Simulation summary

Compound  Space group  Case  experimental value  Functional  Result
TaSn3Zr2LiO13  P2_1, no. 4  hydrogen at an interstitial site  -  r²SCAN, against HSE06's band edges  defect donor level below the conduction band edge 0.75 eV; ionisation energy of the defect's deepest level with respect to the closer band edge 0.75 eV; formation energy of interstitial H⁺ with the Fermi level at the valence band maximum (H2 gas reference) -2.83 eV
LiTaTe2  P63/mmc  -  -  HSE06  computed minimum direct band gap 1.20 eV; computed band gap with SOC 0.80 eV
Zr16Hf4O37S  P1, no. 1  -  -  DD-r²SCANH with spin-orbit coupling  computed E_gap 2.15 eV
Sr23Si8TeO40  P2, no. 3  -  -  HSE06  computed E_gap 2.93 eV
Rb4Tl2PbHg8CdS16  F222  -  -  r2SCAN  B_0 19 GPa
Hf3Pt2CuInSn2  Imm2  neutral Cu vacancy, Cu-rich  -  r2SCAN  formation energy 2.27 eV
PbV2O7  P21/c  -  -  r²SCAN+U  ΔE_f -1.90 eV per atom
Na3Li2NbO6  C2/c, no. 15  -  -  r2SCAN  self-trapping energy E_ST of a hole 1.52 eV; ε_STH − ε_VBM 3.13 eV
Zn4CuLaSr3Na2Si5  P6_3mc, no. 186  -  -  r²SCAN+rVV10  ΔE_f -0.44 eV per atom
MoWSe4  Pmma, no. 51  -  MoWSe4 (alloy, P63/mmc): smallest direct gap 1.6 eV (80 K, reflectance)  HSE06  computed minimum direct band gap 1.68 eV
TiSn4Ge3O12  I-42d  -  -  DD-RSH-CAM with spin-orbit coupling  computed E_gap 4.21 eV
LaSiC6(0001) surface  P6/mmm, no. 191  -  -  r²SCAN+D4  E_surf 0.21 J/m^2
Pt6Si5  P2_1/m, no. 11  hydrogen at an interstitial site  -  r2SCAN  binding energy E_b of one inserted H atom -0.63 eV; volume change on inserting one H atom 3.7 Å3; change in total magnetic moment of the cell on adding one H atom 0.00 μB
bismuth disulfide  P2_1/m, no. 11  -  -  r²SCAN+rVV10  computed minimum direct band gap 1.36 eV
Y2HfN3  P-3m1  -  -  r2SCAN  ΔE_f -1.97 eV per atom
Th2TeSe  R-3m  -  -  r²SCAN+rVV10  ΔE_f -1.46 eV per atom
tapiolite iron(II) tantalate  -  -  -  r²SCAN+U  shear modulus 88 GPa; Young's modulus 231 GPa
ThSrSb  I4/mmm, no. 139  -  -  r²SCAN+rVV10  crystal density 7.32 g/cm3; energy above the convex hull of competing phases 47 meV atom⁻¹; cohesive energy of the solid 4.60 eV per atom; Fermi-level density of states 0.49 per eV per atom
BeSi4O9  C2, no. 5  -  -  a search for surface states (r²SCAN)  computed band gap narrowing due to unoccupied surface states 0.43 eV; computed extent of occupied surface states into the band gap 0.00 eV; computed combined extension of occupied and unoccupied surface states into the gap 0.43 eV
ZrZn12PbBa12S28  I4/m, no. 87  -  -  HSEsol  atomic volume 23.9 Å³ per atom
lutetium scandate  R-3, no. 148  -  -  r2SCAN  crystal density 7.06 g/cm3; energy above the convex hull of competing phases 47 meV atom⁻¹; cohesive energy of the solid 7.19 eV per atom
Hf3La2O9  C2/c, no. 15  -  -  HSE06  computed E_gap 5.87 eV
LBO (lithium triborate)  -  -  -  r2SCAN  B_0 88 GPa
Ag12Hg6SnGe6S23  P1  -  -  r²SCANh  computed minimum direct band gap 1.52 eV; crystal density 5.65 g/cm3